Simulation summary

Crystal & Symmetry & Case & Theory & Remark & Result & measured \\
\hline
(11-20) ordered ZnS0.25Se0.5Te0.25 surface & R3m & 8.0 Å film & vdW-DF3-opt2 & doubtful: it includes the strain energy of another functional's geometry & surface energy σ 0.4 J m⁻² & - \\
Sr2CaO3 & P-3m1 & (10-10) surface, 9.2 Å film & optB86b-vdW & - & conduction band minimum below the vacuum level 2.5 eV & - \\
Zn6HgTe7 & P1 & neutral vacant Te site (site 5 of 7), 28-atom cell, from the pure elements & PBEsol & - & formation energy 3.0 eV & - \\
PdSc & - & (110) surface slab, about 9 Å thick, with Zr for the outermost Sc & r2SCAN & - & calculated bandgap energy 0.0 eV & - \\
Al7Zn2 & P-31m & substitutional Ni on the Zn site, 1 in 6 & r2SCAN & - & a-axis length 4.832 angstrom; unit cell dimension c 6.864 angstrom; average bond length at the dopant site (12 nearest neighbors) 2.733 angstrom; relative variation of the volume per atom -1.910 % & - \\
Rh2AsBi & P21/c & neutral Bi vacancy, 32-atom cell, from the pure elements & r2SCAN & - & formation energy 2.0 eV & - \\
Fe2Ti2Ba2As4O & Fmmm & substitutional S on the As site (next to 4 Ti), 1 in 12 & PBEsol+DMFT & - & max. long-lived d moment (PM state) 0.447 Bohr magnetons; highest instantaneous on-site magnetic moment of the d electrons 1.841 Bohr magnetons & - \\
(11-20) Cu2Ag5 surface & R-3m & 5.6 Å film & PBEsol & - & N(E) within ~0.2 eV of EF 0.328 states/eV per atom & - \\
Sc5GeTe4 & I4/m & (100) surface, 13.7 Å film & PBEsol & - & N(E) within ~0.2 eV of EF 0.673 states/eV per atom & - \\
CaLa5S8 & I-4 & neutral Ca-on-La antisite (site 1 of 2), 28-atom cell, from the pure elements & r2SCAN+SOC & doubtful: it includes the strain energy of another functional's geometry & formation energy -0.1 eV & - \\
SnPbO3 & I4/mcm & - & r2SCAN & - & volume per atom 14 Å³/atom & SnPbO3 (Fd-3m): volume 15.39 Å³/atom (diffraction) \\
Al3AgTi2 & P3m1 & - & LDA (VWN) & - & N(E) within ~0.4 eV of EF 0.737 states/eV per atom & - \\
WV3TiTa & R3m & - & vdW-DF2 & doubtful: it includes the strain energy of another functional's geometry & excess enthalpy over a mechanical mixture of R-3m Ta2V3W and R-3m Ti2V3W 0.437 meV atom⁻¹ & - \\
Sn6CGe5 & P1 & - & PBEsol & - & a-axis length 4.173 angstrom; b 7.314 angstrom; unit cell dimension c 11.15 angstrom & - \\
HgZn2SeTe2 & Pm & Cd substituting for Zn (site 4 of 4), 25% Cd & TASK & - & calculated largest gap near EF 1.080 eV; calculated highest occupied to lowest unoccupied eigenvalue gap 1.080 eV & - \\
ordered Y2CoIn1.5Ga0.5 & Cm & - & PET-OMat-S (machine-learned potential) & doubtful: the cell and its end members may not have kept one structure & excess enthalpy over a mechanical mixture of C2/m Y2CoGa2 and C2/m Y2CoIn2 12.63 meV atom⁻¹ & - \\